crystal; symmetry; system; experimental value; method; remark; result
TiO2(B); C2/m; -; TiO2 (P42/mnm): volume = 10.41 Å³/atom (diffraction); DFT (LDA); -; volume 12 Å³/atom
tetragonal Sn₂Cd₂Sr; #139; constrained to the SrCd₂Ge₂ lattice; -; DFT-HSE06; -; density of states within about 0.2 eV of the Fermi level 0.295 states/eV per atom
orthorhombic InB₃N₂As₂; #38; -; -; DFT-PBEsol; -; density of states within about 0.2 eV of the Fermi level 0.219 states/eV per atom
rhombohedral Al₇P₄Sb₃; #146; -; -; SevenNet-l3i5 (machine-learned potential); -; formation energy -0.4 eV/atom
Zr2CuSn; P4/mmm; -; -; DFT-HSE06; -; formation energy -0.3 eV/atom
PtNi2; Cmcm; -; -; DFT-r2SCAN; -; calculated band gap 0.0 eV
cubic TiC; -; under uniaxial strain of +1.5% in the [001] direction, other dimensions fixed; -; HSE03; -; calculated band gap 0.0 eV
Al5P3Sb2; R3m; -; -; optB88-vdW; -; volume 24 Å³/atom
hexagonal InKO₂; #194; -; -; DFT (LDA); -; volume 14 Å³/atom
cubic CuIrHf₂; #225; -; -; DFT-PBEsol; without LO-TO splitting; highest zone-center phonon 144 cm-1
monoclinic Cu₄Si₂Te₅S; #8; -; -; DFT-r2SCAN; -; volume 24 Å³/atom
Au3GaAlSb5; R3m; on the lattice of In3GaAlSb5; -; DFT-HSE06; -; density of states within about 0.2 eV of the Fermi level 0.503 states/eV per atom
tetragonal In₂MgSe₄; #121; -; -; DFT (LDA); doubtful; "mean electronic relative permittivity 7.608; long-wavelength refractive index (mean over directions) 2.758"
orthorhombic Ag₄CaP₂; #65; +1.6% (001) biaxial strain, out-of-plane dimension fixed; -; DFT-HSE06; -; calculated band gap 0.0 eV
tetragonal AlGa₂ScN₄; #111; -; -; DFT-r2SCAN; -; "lattice constant a 4.590 Å; lattice constant c 4.525 Å; density 4.658 g/cm³; mean distance to the nearest neighbour 1.943 Å; shortest distance from Al to its first shell of neighbours 1.907 Å; longest distance from Al to its first shell of neighbours 1.907 Å"
cubic TiZnF₆; #225; +3% (001) biaxial strain, out-of-plane dimension fixed; -; DFT-HSE06; -; calculated band gap 6.7 eV
monoclinic Sn₄AsI₃Br₂; #12; -; -; PET-OMat-S (machine-learned potential); -; "transverse speed of sound in a polycrystal 1.403 km/s; elastic Debye temperature 137.7 K"
tetragonal LiNaRb₂Te₂; #115; -; -; DFT-PBEsol; -; "shear modulus (Hill average) 9.42 GPa; Young's modulus (Hill average) 24.17 GPa; elastic constant C11 33.26 GPa; elastic constant C12 9.15 GPa; elastic constant C13 13.73 GPa"
monoclinic Sc₃Se₂S₂; #12; +3% (001) biaxial strain, out-of-plane dimension fixed; -; r2SCAN+SOC; -; calculated band gap 0.0 eV
trigonal AlGaSb₂; #156; ε_[0001] = -1%, uniaxial; -; DFT-HSE06; -; mean transverse strain 0.179 %
CaCo2Ge2; I4/mmm; on the lattice of BaCo2Ge2; -; DFT-r2SCAN; -; lowest optical phonon at the zone centre (negative if imaginary) 78.23 cm⁻¹
rocksalt MgSe; -; ε_[111] = -2%, uniaxial; -; PBEsol+D3; -; volume 20 Å³/atom
cubic NiLaSb; #216; -; -; DFT-PBEsol; -; "elastic constant C44 25.43 GPa; Poisson's ratio (Hill average) 0.299; longitudinal speed of sound in a polycrystal 4.341 km/s; transverse speed of sound in a polycrystal 2.326 km/s; elastic Debye temperature 271.4 K"
MgZnHfTiN4; P2/m; +2.4% biaxial strain in the (001) plane, other dimensions held; -; DFT-r2SCAN; -; "mean distance to the nearest neighbour 2.171 Å; shortest distance from Hf to its first shell of neighbours 2.190 Å; longest distance from Hf to its first shell of neighbours 2.197 Å"